DFT results

Compound & Space group & Case & Theory & Remark & Result & measured \\
\hline
La$_2$FeAlO$_6$ & Fm$\bar{3}$m, cubic & - & PBEsol & - & largest atomic spin magnetic moment 0.875 Bohr magnetons & - \\
Pb$_3$Zr$_2$TiO$_9$ & Cm, monoclinic & uniaxial ε_[001] = +2.25%, ε$_⊥$ = 0 & PBE & - & E$_{strained}$ − E$_{unstrained}$ 4.187 meV/atom; uniaxial stress (+ tensile, − compressive) 4.165 GPa & - \\
chalcopyrite CuAlS$_2$ & I$\bar{4}$2d, tetragonal & uniaxial strain ε = -2% along [001] & LDA & - & volume per atom 17.7 Å³/atom & unstrained CuAlS2 (I-42d): volume 18.38 Å³/atom (diffraction) \\
In$_4$PN$_3$ & P$\bar{4}$3m, cubic & - & MACE-MPA-0+D3(BJ) (machine-learned potential) & - & Hill shear modulus 36.29 GPa; isotropic Young's modulus in the Voigt–Reuss–Hill (VRH) scheme 98.44 GPa; stiffness matrix element C11 142.6 GPa; stiffness matrix element C12 100.0 GPa; stiffness matrix element C44 51.88 GPa; Poisson's ratio (Voigt–Reuss–Hill average) 0.356 & - \\
Ag$_2$MnV$_3$O$_8$ & P31c, trigonal & - & r2SCAN & - & magnetic moment per atom 0.57 μ_B/atom & - \\
Eu$_5$Re$_3$Zn$_2$ & I2$_1$3, cubic & - & PBE+U & - & E$_{form}$ 0.70 eV/atom & - \\
Ba$_4$Sc$_2$Co$_2$O$_9$ & Fmmm, orthorhombic & - & PBE+U & - & volume per atom 16.4 Å³/atom & - \\
ZrSiC$_2$ & P6$_3$mc, hexagonal & - & PBEsol & - & hole effective mass (harmonic mean over directions) 0.204 m_e & - \\
TiNI & - & sheet & MS2 & doubtful: the gap is so narrow that the bands may be crossed or inverted & calculated minimum direct band gap 0.086 eV & - \\
In$_3$Te$_2$S & I4/mmm, tetragonal & P = 3 GPa & r2SCAN & - & electronic density of states near the Fermi level (within about 0.2 eV) 0.391 states/eV per atom & - \\
Li$_2$H$_2$OS & Pm, monoclinic & - & LDA & - & effective mass of electrons 0.46 m_e & - \\
Co$_2$Au$_3$In$_3$ & P3m1, trigonal & uniaxial strain ε = +1.5% along [0001] & LDA & - & volume per atom 18.9 Å³/atom & - \\